First-principles data

Task: estimate the PBE+D3 result for a 2D sheet of rhombohedral GaInSeTe (#160) (2 layers thick).
Answer: calculated energy gap 1.0 eV

Task: estimate the PBE0@PBE result for a sheet of Ge2CO2 (I-4m2) (2 layers).
Answer: calculated energy gap 3.7 eV

In experiments on bulk KO3Cl (P21/m), the band gap is 8.0 eV (reflection and photoemission yield spectra).
Task: estimate the DFT-LDA result for the (11-20) surface of KO3Cl phase II (R3m) (17.1 Å film).
Answer: calculated energy gap 5.2 eV

Experimentally, bulk YSi2 (phase not stated) has a band gap of 0 eV (metallic, no gap).
Q: What does GGA-PBE give for the (11-20) surface plane of AlB2-type yttrium disilicide (thickness t = 6.1 Å)?
A: The calculated energy gap is 0.0 eV.

Task: estimate the HSE06@PBE result for the (10-10) surface plane of trigonal potassium hexafluoroplatinate(IV) (K2PtF6) (#164) (thickness t = 15.3 Å).
Answer: calculated energy gap 4.6 eV

Q: What does GGA-PBE give for the (111) surface plane of δ′-Al3Li (#221) (thickness t = 16.3 Å)?
A: The calculated energy gap is 0.0 eV.

Q: What does BLYP give for the (100) surface plane of orthorhombic AuCoSi2 (#31) (thickness t = 10.5 Å)?
A: The calculated energy gap is 0.0 eV.

Q: What does HSE06@PBE give for orthorhombic zirconium germanate (ZrGeO4) (#65)?
A: The calculated energy gap is 3.3 eV.

Task: estimate the r²SCAN result for rhombohedral InKS2 (#166).
Answer: calculated energy gap 2.5 eV

Task: estimate the r²SCAN result for the (11-20) surface of GaAlSb2 (R3m) (6.6 Å film).
Answer: calculated energy gap 0.3 eV

Q: What does HSE06@PBE give for a 2D sheet of monoclinic HfSe4Zr (#11) (1-layer slab)?
A: The calculated energy gap is 1.3 eV.

Q: What does HSE06@PBE give for the (110) surface of RbAu (Pm-3m) (14.8 Å film)?
A: The calculated energy gap is 1.0 eV.

Task: estimate the GGA-PBE result for a (111) film of W (about 7 Å thick, with Au for the outermost W).
Answer: calculated energy gap 0.0 eV

Measurements on SrTiO3 (I4/mcm) find a band gap of 3.22 eV (perovskite, single crystal, 8 K, photoluminescence).
Task: estimate the r²SCAN result for tetragonal strontium titanate.
Answer: calculated energy gap 2.3 eV

Task: estimate the HSE06@PBE result for GaBAl2N4 (Pm).
Answer: calculated energy gap 5.1 eV

Task: estimate the DFT-LDA result for Zr4MnAl7 (Amm2).
Answer: calculated energy gap 0.0 eV

Task: estimate the GGA-PBEsol result for the (100) surface plane of tetragonal CuO2Sn (#129) (thickness t = 3.8 Å).
Answer: calculated energy gap 0.0 eV

Task: estimate the vdW-DF-C09 result for the (100) surface of Sr2ZrTiO6 (I4/m) (5.7 Å film).
Answer: calculated energy gap 3.5 eV

As measured, bulk GaInO3 (β-Ga2O3 type, C2/m) has a band gap of 3.3 eV (approximate).
Task: estimate the HSE06@PBE result for the (100) surface plane of β-GaInO3 (thickness t = 19.0 Å) (remark: doubtful: differences from other cells or methods may come from unequal k-meshes, smearings or other settings).
Answer: calculated energy gap 3.4 eV

Measurements on bulk InP (zincblende, F-43m) find a band gap of 1.34 eV (300 K, direct).
Task: estimate the HSE06@PBE result for the (110) surface plane of indium phosphide (InP) (thickness t = 12.6 Å).
Answer: calculated energy gap 1.6 eV

Q: What does r²SCAN give for InGa3B2P6 (C2)?
A: The calculated energy gap is 1.3 eV.

Task: estimate the HSEsol result for the (100) surface of InGaAsSb (Pmm2) (19.7 Å film).
Answer: calculated energy gap 0.7 eV

Experiment gives Al2S3 (wurtzite) a band gap of 4.1 eV (298 K).
Task: estimate the revPBE result for rhombohedral aluminum sulfide (Al2S3) (#167).
Answer: calculated energy gap 2.5 eV

Task: estimate the HSE06@PBE result for monoclinic AlGa2InO6 (#8).
Answer: calculated energy gap 4.1 eV

When bulk AuTl2 (CuAl2 type (C16), metastable, I4/mcm) is measured, the band gap is 0 eV (a metal, no gap).
Task: estimate the GGA-PBE result for the (101) surface plane of tetragonal AuTl2 (#140) (thickness t = 11.4 Å).
Answer: calculated energy gap 0.0 eV

Q: What does DFT-LDA give for a 2D sheet of As4S3Se3?
A: The calculated energy gap is 0.8 eV.

Task: estimate the GGA-PBE result for a film, in (001) orientation, of lead (Pb) (thickness ≈ 7 Å, Bi substituted for the outermost Pb).
Answer: calculated energy gap 0.0 eV

Task: estimate the r²SCAN result for monoclinic Ag3AuCuNi3Sn4 (#10).
Answer: calculated energy gap 0.0 eV

Task: estimate the GGA-PBEsol result for rhombohedral C4HfNb2V (#160).
Answer: calculated energy gap 0.0 eV

Q: What does revTPSS give for the (11-20) surface plane of trigonal Ge2Si3Sn (#156) (H-terminated 8.1 Å slab)?
A: The calculated energy gap is 1.2 eV.

Experimentally, HfO2 (phase not stated) has a band gap of 5.6 eV.
Task: estimate the revTPSS result for rutile hafnium oxide.
Answer: calculated energy gap 4.1 eV

Q: What does HSE06@PBE give for the (001) surface plane of monoclinic Mg5O7Zn2 (#12) (thickness t = 13.2 Å)?
A: The calculated energy gap is 3.7 eV.